According to r2SCAN, MgCdRh8Zn4Ge2 (I4/mmm) has an atomic volume of 13.9 Å3/atom.
According to WC, Pd3Al (Pm-3m) has a mean density of states in a window of roughly ±0.2 eV centred on E_F of 0.797 states/eV per atom and a mean magnitude of the group velocity on the Fermi surface of 3.550 10⁵ m/s.
According to LDA, MgGa2Se2S2 (C2) has an atomic volume of 22.4 Å3/atom.
At the SevenNet-0 (machine-learned potential) level, SrCaSn2O6 (Pmn21) shows an incompressibility of 144 GPa.
According to PBEsol, TmMn2Ge2 (I4/mmm) (+3% biaxial strain in the (110) plane, other dimensions held) (remark: doubtful) has a mean density of states in a window of roughly ±0.2 eV centred on E_F of 2.374 states/eV per atom.
At the r2SCAN level, Nb3W3Mo2 (Cmm2) (+1% uniaxial strain along [100]) shows an atomic volume of 16.6 Å3/atom.
According to rev-vdW-DF2, In2Ga4Te3S3 (Cm) (+2.25% shear strain between [010] and [001]) has an energy difference ΔE with respect to the unstrained lattice of 0.424 meV per atom and a stress in shear of 0.221 GPa.
At the SG4 level, Ba2InGaO5 (Cm) (-0.5% biaxial strain in the (001) plane) shows a direction-averaged hole mass m_h (harmonic mean) of 3.601 m_0, an energy difference ΔE with respect to the unstrained lattice of 0.448 meV per atom and an avg. in-plane stress (+ = tension) of -0.760 GPa.
At the WC level, Cu3ZnAl2 (Imma) (-3.6% biaxial strain in the (001) plane, other dimensions held) shows a mean density of states in a window of roughly ±0.4 eV centred on E_F of 0.168 states/eV per atom.
According to vdW-DF3-opt2, 1T-NiTe2 has a mean density of states in a window of roughly ±0.2 eV centred on E_F of 0.547 states/eV per atom and a mean magnitude of the group velocity on the Fermi surface of 5.731 10⁵ m/s.
According to r2SCAN, RuCoNi2 (Imm2) has a calculated band gap of 0.00 eV.
At the HSE06 level, NbV4Rh (F-43m) (-1.5% uniaxial strain along [001]) shows a calculated band gap of 0.00 eV.
At the HSE06 level, LaBiO4 (C2/c) (-0.5% uniaxial strain along [010]) shows an a-axis lattice constant of 7.430 Å, a b-axis lattice constant of 11.52 Å, a c of 5.316 Å, a crystallographic density D_x of 7.766 g cm⁻³, a mean NN distance of 2.101 Å and a minimum first-shell distance around Bi of 2.017 Å.
At the rVV10 level, C4H3RuO4P (Cc) (remark: doubtful) shows a CBM effective mass of 4.62 m_0.
According to HSE06, Sn2SeTe (Cm) has a calculated band gap of 0.69 eV.
According to HSE06+D3(BJ), Te3As4 (R-3m) (+1.2% biaxial strain in the (0001) plane) has a mean density of states in a window of roughly ±0.2 eV centred on E_F of 0.076 states/eV per atom.
According to r2SCAN, Lu2SnO (P4/nmm) (+4.5% uniaxial strain along [110]) has an a-axis lattice constant of 4.484 Å, a c of 8.490 Å, a crystallographic density D_x of 9.441 g cm⁻³, a mean NN distance of 2.469 Å, a minimum first-shell distance around O of 2.227 Å and a longest O bond length in the first coordination shell of 2.319 Å.
According to PBEsol, YVNi4 (F-43m) (remark: not the ground state) has a net magnetic moment μ of 0.39 μB per atom.
At the TM level, Sr3Ga3Ge2TaO14 (P321) (remark: doubtful) shows a direction-averaged hole mass m_h (harmonic mean) of 3.267 m_0.
According to EAM (force field), PtTi (P2_13) has an atomic volume of 16.6 Å3/atom. Experiment gives PtTi (Pm-3m) a volume of 16.26 Å³/atom (diffraction).
At the r2SCAN+SOC level, Zr2AgAuZn4 (Amm2) shows a mean density of states in a window of roughly ±0.2 eV centred on E_F of 0.446 states/eV per atom.
At the PBEsol level, LiNO3 (R-3c) (+0.5% uniaxial strain along [1-100]) shows an average transverse strain of -0.111 %.
At the r2SCAN level, CdIn3Ir4Rh4Al4 (P-43m) shows a crystallographic density D_x of 12.02 g cm⁻³, a mean NN distance of 2.687 Å, an a-axis lattice constant of 6.224 Å and an average of the 8 shortest interatomic distances from the In site of 2.691 Å.
According to WC, ZnSe (P6_3/mmc) has a mean density of states in a window of roughly ±0.2 eV centred on E_F of 0.160 states/eV per atom and a mean magnitude of the group velocity on the Fermi surface of 3.510 10⁵ m/s.